DFT results

triclinic PbGe2F10 (space group P-1, no. 2) was studied in r²SCAN, where its density equals 5.35 g/cm³, its energy above competing phases equals 4 meV/atom and its cohesive energy equals 4.11 eV/atom.

Measurements on LiNbO3 (R3c) find a volume of 10.55 Å³/atom (diffraction). monoclinic LiNbO3 (space group C2/m, no. 12) was studied in r²SCAN, where its volume equals 12.3 Å³ per atom.

Experiment gives K2RuCl6 (Fm-3m) a density of 2.782 g/cm³. tetragonal K2RuCl6 (space group I4/mmm, no. 139) was studied in r2SCAN+rVV10, where its density equals 2.91 g/cm³, its energy above competing phases equals -73 meV/atom and its cohesive energy equals 3.37 eV/atom.

Within r²SCAN, Ba2AgUO6 (space group I4/m) is found to have an energy of formation of -2.70 eV per atom.

monoclinic Cs2TiS4 (space group C2/c, no. 15) was studied in r2SCAN+rVV10, where its volume equals 28.4 Å³ per atom.

tetragonal CuBS2 (space group I-42d, no. 122) was studied in HSE06, where its energy of formation equals -0.46 eV per atom.

Within r²SCAN, SrEuCrNbO6 (space group F-43m) is found to have an energy of formation of -3.07 eV per atom.

Within r2SCAN linear response, triclinic ScTi4Cl10 (space group P1, no. 1) is found to have a magnon bandwidth by linear response of 597 meV and a mean-field Néel temperature by linear response of 450 K.

Within PBEsol+DMFT at 600 K with a fixed double counting, tetragonal Co5Pd4H (space group I4/mmm, no. 139) (double counting: fixed, kelvin: 600) is found to have a magnetic ions' share of the states at the poorer edge of the gap by DMFT, taken as 0 if there is no gap or a wide band sets it of 0.0 % and a mean lasting moment of the Co atoms by DMFT of 1.5 μB.

Within r²SCAN, monoclinic TlBiOF2 (space group Pm, no. 6) is found to have a net moment of 0.00 μB per atom.

Within r2SCAN+rVV10, monoclinic Na3Ni10O20 (space group P2/m, no. 10) is found to have a density of 4.34 g/cm³, an energy above competing phases of 4 meV/atom and a cohesive energy of 4.50 eV/atom.

trigonal Co2CrO6 (space group P-31m, no. 162) was studied in r2SCAN+rVV10, where its bulk modulus equals 82 GPa.

Within r²SCAN, KMgBi (space group P4/nmm) is found to have an energy of formation of -0.63 eV per atom.

In the lab, NbS2 (hexagonal, P63/mmc) shows a density of 4.41 g/cm³. In the lab, NbS2 (phase not stated) shows a cohesive energy of 5.68 eV per atom. Within PBE, hexagonal NbS2 (space group P63/mmc, no. 194) (spin polarisation off) is found to have a density of 3.96 g/cm³, a cohesive energy of 5.43 eV/atom and a states at Fermi level of 0.94 per eV per atom.

When FeF2 (tetragonal, P42/mnm) is measured, the formation enthalpy is -707.1 kJ/mol (298 K). Within r2SCAN+U, FeF2 (space group Pbca) is found to have an energy of formation of -2.51 eV per atom.

monoclinic TlYO2Br2 (space group P21/m, no. 11) was studied in vdW-DF3-opt2, where its volume equals 23.5 Å³ per atom.